Nb₄AlC₃ MAX phase(101̄2) surface
functional: r²SCAN
work function φ: 3.53 eV

Mg1 N2 Ti4(010) surface (space group Cmcm, #63)
functional: r²SCAN
work function φ: 3.05 eV

MnP-type iridium monosilicide(011) surface
functional: r²SCAN
work function φ: 4.82 eV
lab value: IrSi (Pnma): work function 5.08 eV (photoemission in UHV)

B4 La2 Rh4 Ru1(010) surface (space group Fmmm, #69)
functional: r²SCAN
work function φ: 2.68 eV

C1 Ga1 Sc3(110) surface (space group Pm3̄m, #221)
functional: r²SCAN
work function φ: 2.40 eV

Si3 Zr5(411) surface (space group I4/mcm, #140)
functional: r²SCAN
work function φ: 3.69 eV

In3 Mg2 Zr1(103) surface (space group P4/mmm, #123)
functional: r²SCAN
work function φ: 3.96 eV

SrCu5P3 (space group Cmcm), (130) surface
functional: r²SCAN
work function φ: 4.16 eV

HoRh2P2 (space group P4/nmm), (111) surface
functional: r²SCAN
work function φ: 4.37 eV

Cu4 Hf3 Si4(121) surface (space group Immm, #71)
functional: r²SCAN
work function φ: 4.38 eV

NaAg3Ga2 (space group P6/mmm), (20-21) surface
functional: r²SCAN
work function φ: 3.96 eV

Ga1 Ni2 Y2(013) surface (space group Immm, #71), no spin
functional: r²SCAN
work function φ: 3.41 eV

CaNi2Ge2 (space group I4/mmm), (105) surface, no spin
functional: r2SCAN+rVV10
work function φ: 3.72 eV

Al1 Cu2 La2(110) surface (space group C2/c, #15)
functional: r²SCAN
work function φ: 2.26 eV

Ge2 Te3(0001) surface (space group P3̄1m, #162)
functional: r²SCAN
work function φ: 5.08 eV

Mn (space group Im-3m), (110) surface
functional: r²SCAN
work function φ: 4.34 eV
lab value: Mn (bcc): work function 4.1 eV

B3 C1 Nb3(111) surface (space group Cmcm, #63)
functional: r2SCAN+rVV10
work function φ: 4.14 eV

Ge4 Mn1 Rh1(001) surface (space group I4/mcm, #140)
functional: r²SCAN
work function φ: 3.76 eV

Au4 Cr1(301) surface (space group I4/m, #87)
functional: r²SCAN
work function φ: 4.69 eV

Ga1 N1 Y3(110) surface (space group Pm3̄m, #221)
functional: r²SCAN
work function φ: 2.69 eV

MnPt (space group P4/mmm), (102) surface
functional: r²SCAN
work function φ: 4.11 eV

Li4BaPd2 (space group P42/mnm), (110) surface
functional: r²SCAN
work function φ: 2.77 eV

Ge5 Te6(101̄) surface (space group C2/m, #12)
functional: r2SCAN+D4
work function φ: 4.91 eV

Hg2 La1 Te1(151) surface (space group Cmcm, #63)
functional: r2SCAN+rVV10
work function φ: 3.13 eV